Calculated properties

Calculations on majindeite (Mo3Mg2O8) with HSE06 yield a mean atomic volume of 11 Å^3/atom. Experiment gives it a volume of 10.93 Å³/atom (293 K, diffraction). Calculations on Ba3O4(11-20) surface (P6_3mc, no. 186) with r2SCAN yield an ionisation energy of 3.0 eV. With r2SCAN+D4, we obtain for ZrSb3 (P2_1/m, no. 11) a layer exfoliation energy of 26.6 meV/Å² and a non-dispersion part of the exfoliation energy of 10.8 meV/Å². Calculations on Pd2Ti5C4(0001) surface (R-3m, no. 166) with r2SCAN yield a work function φ of 4.1 eV. Calculations on K2ZnH4 (potassium tetrahydridozincate) (Pnma, no. 62) with DD-r2SCANH with spin-orbit coupling yield an Eg^dir − Eg (DD-r2SCANH) of 0.05 eV. Calculations on LaTiS3 (Pnma) with r2SCAN yield a B0 of 84 GPa. Calculations on TaZr4C5 (I4/m, no. 87) with r2SCAN yield a net spin moment of 0.0 Bohr magnetons per atom. With the study of adsorption in HSE06+D4 (starting from r2SCAN's structures), we obtain for CrAlZnSe4(110) surface (Imma, no. 74) (slab: large) an E_ads of CO (HSE06+D4) of -0.91 eV. With r2SCAN, we obtain for Co8Fe7Te2 (P4mm, no. 99) a B0 of 119 GPa. Calculations on Zr6Mg2N9 (Cmc2_1, no. 36) with r2SCAN yield a mean atomic volume of 12 Å^3/atom. Calculations on HfCuTe2 (P3m1, no. 156) with r2SCAN yield a B0 of 71 GPa. With r2SCAN+rVV10, we obtain for Tl2TiO5 (Pnma) a net spin moment of 0.0 Bohr magnetons per atom.